* LiCaF₃ [Pnma]: r2SCAN+rVV10 V/N 11 Å^3/atom
* huntite-type GdFe₃(BO₃)₄: r2SCAN+U V/N 10 Å^3/atom [experimental value: volume 9.87 Å³/atom (297 K, diffraction)]
* Li₂MgTiO₄ [P4/nmm]: PBE V/N 9 Å^3/atom
* Mn₂GeO₆ [Cmmm]: r2SCAN+U V/N 9 Å^3/atom
* Fe5O7F [Cm]: r2SCAN+U V/N 11 Å^3/atom
* HfIrBe [P63/mmc]: r2SCAN V/N 15 Å^3/atom
* Rb₂SnBr₆ [C2/m]: vdW-DF3-opt2 V/N 33 Å^3/atom
* padmaite (BiPdSe): PBE V/N 23 Å^3/atom
* Fe2CuGe [F-43m]: r2SCAN V/N 12 Å^3/atom
* CoPS [Pca2₁]: r2SCAN V/N 13 Å^3/atom
* Eu₂RhPd [Fm-3m]: r2SCAN V/N 22 Å^3/atom
* SrAuBi [F-43m]: r2SCAN V/N 30 Å^3/atom [experimental value: SrAuBi (P63/mmc): volume 28.80 Å³/atom (diffraction)]